Simulation summary

hexagonal NaMnAs [P-62m] was studied in r²SCAN, where its ΔE_f equals -0.50 eV/atom.
monoclinic Ni4O5 [C2/m] was studied in PBE+U, where its atomic volume equals 10.5 Å³/atom.
In the lab, KBiF6 (P-4c2) shows a volume of 17.33 Å³/atom (diffraction). Within PBE0, KBiF6 [I4/m] is found to have an atomic volume of 25.3 Å³/atom.
Within r²SCAN, AuGaO2 [P63/mmc] is found to have a bulk modulus K of 179 GPa.